1. ordered Cs<sub>0.4</sub>Li<sub>0.6</sub>I [C2/m, No. 12], at p = 8 GPa: r²SCAN static dielectric constant ε<sub>0</sub> 6.5
2. K<sub>3</sub>RbFr<sub>2</sub>H<sub>6</sub> [Cm, No. 8]: GGA-PBEsol static dielectric constant ε<sub>0</sub> 9.9
3. ZnSnF6 [R-3], +3% biaxial strain in the (0001) plane, other dimensions held: r²SCAN static dielectric constant ε<sub>0</sub> 5.7
4. cubic calcium metagermanate perovskite: GGA-PBEsol (remark: doubtful: two programs disagree under PBEsol) static dielectric constant ε<sub>0</sub> 62.1; vs lab value: CaGeO3 (perovskite, Pnma): static permittivity 25 (approximate, decompressed high-pressure phase, infrared reflectivity)
5. Cs2AuAs [Cmcm], +0.75% biaxial strain in the (001) plane: r²SCAN (remark: doubtful) static dielectric constant ε<sub>0</sub> 12.6
6. Al<sub>5</sub>C<sub>3</sub>N [P6<sub>3</sub>mc, No. 186], (10-10) biaxial strain, ε = +1.5%: r²SCAN static dielectric constant ε<sub>0</sub> 14.5
7. Mg<sub>4</sub>Si<sub>3</sub>GeN<sub>8</sub> [P1, No. 1], uniaxially strained by +2.4% along [010]: GGA-PBEsol static dielectric constant ε<sub>0</sub> 9.0
8. PbCaAg<sub>2</sub>Br<sub>6</sub> [R3, No. 146]: r²SCAN static dielectric constant ε<sub>0</sub> 11.4
9. Zn<sub>2</sub>CdMgTe<sub>4</sub> [P-4m2, No. 115]: GGA-PBEsol (remark: doubtful) static dielectric constant ε<sub>0</sub> 10.7
10. MoCrCa<sub>2</sub>O<sub>8</sub> [I-4m2, No. 119]: GGA-PBEsol static dielectric constant ε<sub>0</sub> 8.8
11. magnesium hexafluorostannate [Fm-3m, No. 225], at p = 16 GPa: r²SCAN static dielectric constant ε<sub>0</sub> 5.0
12. Tl<sub>2</sub>TeS<sub>4</sub> [I4/m, No. 87]: GGA-PBEsol (remark: doubtful) static dielectric constant ε<sub>0</sub> 23.6
13. strontium tin oxide [R-3, No. 148]: r²SCAN static dielectric constant ε<sub>0</sub> 10.3; vs lab value: SrSnO3 (Pnma): static permittivity 12 (ceramic)
14. SnAl<sub>2</sub>SrO<sub>6</sub> [R-3, No. 148]: r²SCAN+D3(BJ) static dielectric constant ε<sub>0</sub> 8.8
15. Ra2SeF2 [I4/mmm]: GGA-PBEsol static dielectric constant ε<sub>0</sub> 12.9
16. fergusonite lanthanum orthoniobate, (001) biaxial strain, ε = +2.4%: r²SCAN static dielectric constant ε<sub>0</sub> 16.7; vs lab value: unstrained LaNbO4 (C2/c): static permittivity 19.3 (powder, microwave dielectric measurement)
17. cubic boron monoarsenide, at p = 6 GPa: GGA-PBEsol static dielectric constant ε<sub>0</sub> 9.9
18. Li<sub>2</sub>CsSb [Pmmn, No. 59]: r²SCAN+D3(BJ) (remark: doubtful) static dielectric constant ε<sub>0</sub> 10.1
19. V<sub>2</sub>CdZnCu<sub>2</sub>O<sub>8</sub> [C2/m, No. 12], (001) biaxial strain, ε = +1.5%: GGA-PBEsol static dielectric constant ε<sub>0</sub> 17.7
20. Zn<sub>5</sub>MgS<sub>3</sub>Se<sub>3</sub> [P3m1, No. 156]: GGA-PBEsol static dielectric constant ε<sub>0</sub> 9.1
21. KBrCl<sub>2</sub> [R-3m, No. 166], shear strain of +4.5% between the [1-100] and [0001] directions: GGA-PBEsol static dielectric constant ε<sub>0</sub> 6.0
22. La<sub>2</sub>Br<sub>4</sub>ICl [Amm2, No. 38]: r²SCAN static dielectric constant ε<sub>0</sub> 8.7
23. LiY<sub>3</sub>La<sub>2</sub>S<sub>8</sub> [P1, No. 1]: GGA-PBEsol static dielectric constant ε<sub>0</sub> 25.2
24. MgRbN<sub>3</sub>O<sub>6</sub> [R3, No. 146]: r²SCAN static dielectric constant ε<sub>0</sub> 6.7
25. Ba<sub>2</sub>SiF<sub>8</sub> [C2/m, No. 12]: r²SCAN static dielectric constant ε<sub>0</sub> 6.5
26. InAlMgSe<sub>4</sub> [Imma, No. 74]: GGA-PBEsol (remark: doubtful) static dielectric constant ε<sub>0</sub> 13.2
27. Y2LuAlS6 [R3, #146]: r²SCAN static dielectric constant ε<sub>0</sub> 16.2
28. Ga4SeSTe4 [P1, no. 1]: GGA-PBEsol (remark: doubtful) static dielectric constant ε<sub>0</sub> 13.4
29. PdKCsCl<sub>4</sub> [Pmmm, No. 47], (001) biaxial strain, ε = +3%: GGA-PBEsol static dielectric constant ε<sub>0</sub> 5.8
30. RhAlF<sub>6</sub> [R-3, No. 148], uniaxially strained by +1.5% along [1-100]: r²SCAN static dielectric constant ε<sub>0</sub> 5.0
31. Rb2HgGeSe4 [I-42m], -1.5% biaxial strain in the (100) plane, other dimensions held: r²SCAN static dielectric constant ε<sub>0</sub> 9.5
32. tin(IV) oxide [Pnma, No. 62], keeping the TiO<sub>2</sub> lattice: r²SCAN static dielectric constant ε<sub>0</sub> 8.4; vs lab value: unstrained SnO2 (cassiterite, P42/mnm): static permittivity 14 (natural mineral, dielectric-liquid separation method)